Within MS1, LaAlSi (P$\bar{6}$m2, #187) is found to have a mean atomic volume of 22.9 A^3/atom.
Within HSE, Y2AlInO6 (Cm) is found to have a mean atomic volume of 12.7 A^3/atom.
Within HSE, In$_2$AlN$_3$ (P3m1, #156) (at a pressure of 5 GPa) is found to have a mean atomic volume of 13.3 A^3/atom.
Within rev-vdW-DF2, Sn$_2$PtS$_6$ (P$\bar{3}$m1, #164) is found to have a mean atomic volume of 21.5 A^3/atom.
Within HSE, InSn (P$\bar{6}$m2, #187) is found to have a mean atomic volume of 27.1 A^3/atom.
Nb5W (C2/m) was studied in HSE12s, where its mean atomic volume equals 17.4 A^3/atom.
Within GGA-PBEsol, GaAl$_2$PSb$_2$ (Imm2, #44) is found to have a mean atomic volume of 25.8 A^3/atom.
Ta3Mn (P4/mmm) was studied in PET-OMat-S (machine-learned potential), where its mean atomic volume equals 16.4 A^3/atom.
K$_4$CdBi$_2$ (R$\bar{3}$m, #166) was studied in GGA-PBEsol, where its mean atomic volume equals 45.7 A^3/atom.
BeCdSeTe (Cc, #9) was studied in TM, where its mean atomic volume equals 24.4 A^3/atom.
Within BEEF-vdW, WZrS$_2$Se$_2$ (P3m1, #156) (biaxial ε$_∥$ = +0.8%, (0001) plane) is found to have a mean atomic volume of 23.5 A^3/atom.
Measurements on unstrained VPt (P4/mmm) find a volume of 14.08 Å³/atom (diffraction). B19 VPt (Pmma, #51) (-1.6% strain applied along the [010] axis) was studied in MEAM (force field), where its mean atomic volume equals 13.9 A^3/atom.